nickeline (NiAs) in P63/mmc
functional: PBEsol
V/N: 13.9 Å³/atom
measured: volume 14.07 Å³/atom (diffraction)

GaAlNP in Pmm2, -1% biaxial strain in the (001) plane
functional: r2SCAN+D3(BJ)
V/N: 14.8 Å³/atom

orthorhombic K4ZnP2 in C2221, +1.5% biaxial strain in the (001) plane
functional: PBEsol
V/N: 31.1 Å³/atom
measured: unstrained K4ZnP2 (R-3m): volume 34.53 Å³/atom (diffraction)

orthorhombic Fe2Co3Ni3 in Pmmm, +1.5% biaxial strain in the (001) plane
functional: MEAM (force field)
V/N: 11.4 Å³/atom

monoclinic NaCrTeS4 in P2/m, -4.5% uniaxial strain along [010]
functional: PBE
V/N: 23.3 Å³/atom

double perovskite Ba2ZnOsO6, at 3 GPa
functional: MACE-MPA-0 (machine-learned potential)
V/N: 13.6 Å³/atom

double perovskite Ba2ScTaO6 in Fm-3m
functional: PBEsol
V/N: 13.8 Å³/atom

PbSiGe6 in Amm2, -0.8% uniaxial strain along [010]
functional: PET-OMat-S (machine-learned potential)
V/N: 25.5 Å³/atom

Ru4Ir in Cm
functional: MACE-MPA-0 (machine-learned potential)
V/N: 14.0 Å³/atom

trigonal B2NP in P3m1, +3% uniaxial strain along [0001]
functional: GFN1-xTB (tight binding)
V/N: 9.2 Å³/atom

rhombohedral Ru5Ir in R32, -2% uniaxial strain along [11-20]
functional: r2SCAN
V/N: 13.5 Å³/atom

rock-salt SrSe in Fm-3m
functional: PBE
V/N: 31.1 Å³/atom
measured: volume 30.23 Å³/atom (diffraction)

trigonal Te in P3121
functional: PET-MAD-S 1.6 (machine-learned potential)
V/N: 36.5 Å³/atom
measured: volume 34.00 Å³/atom (diffraction)

trigonal HfSnS4 in P-3m1
functional: PBE+D3(BJ)
V/N: 22.0 Å³/atom

hexagonal ordered In0.5Ga0.5Te in P-6m2
functional: r2SCAN+D3(BJ)
V/N: 32.7 Å³/atom

orthorhombic SiO2 in Fddd
functional: PBEsol
V/N: 13.9 Å³/atom
measured: SiO2 (P3221): volume 13.03 Å³/atom (diffraction)

hexagonal VWSe4 in P-6m2
functional: PBE+D3(BJ)
V/N: 19.6 Å³/atom

GaN
functional: LAK
V/N: 11.8 Å³/atom
measured: volume 11.52 Å³/atom (diffraction)

PbHgTe2 in R-3m
functional: PBEsol
V/N: 30.1 Å³/atom

orthorhombic ordered InTe0.5Se0.25S0.25 in Fmm2
functional: PET-OMAD-S (machine-learned potential)
V/N: 28.3 Å³/atom

rhombohedral HfZrCN in R3m, -2% biaxial strain in the (0001) plane
functional: PBE
V/N: 12.0 Å³/atom

hexagonal Cu5Pt3 in P-6m2
functional: PBEsol
V/N: 13.6 Å³/atom

orthorhombic ordered Ga0.4Al0.6P0.8As0.2 in Imm2
functional: MS2
V/N: 20.8 Å³/atom

hexagonal InTe in P63/mmc, -0.8% uniaxial strain along [11-20]
functional: LDA
V/N: 33.6 Å³/atom
measured: unstrained InTe (Fm-3m): volume 29.22 Å³/atom (diffraction)

Pb3Ti2SnO9 in Cm, -2% uniaxial strain along [001]
functional: PBE
V/N: 14.4 Å³/atom

trigonal ordered Zr0.5Ti0.5SSe in P3m1
functional: MACE-MPA-0+D3(BJ) (machine-learned potential)
V/N: 21.6 Å³/atom

trigonal TiNb2MoN4 in P3m1, -0.5% biaxial strain in the (11-20) plane
functional: PBEsol
V/N: 10.1 Å³/atom

trigonal Co3Ni4Cu3 in P3m1, +1% biaxial strain in the (0001) plane
functional: MACE-MPA-0 (machine-learned potential)
V/N: 11.3 Å³/atom

hexagonal Zn3VN3 in P63/mmc
functional: WC
V/N: 11.8 Å³/atom

cubic Mo2Co in Fm-3m, at 3 GPa
functional: LDA
V/N: 14.7 Å³/atom

β-SiC
functional: PBEsol+D3(BJ)
V/N: 10.3 Å³/atom
measured: volume 10.35 Å³/atom (diffraction)

Ag3Au3Sn2 in R3m
functional: SevenNet-l3i5 (machine-learned potential)
V/N: 19.8 Å³/atom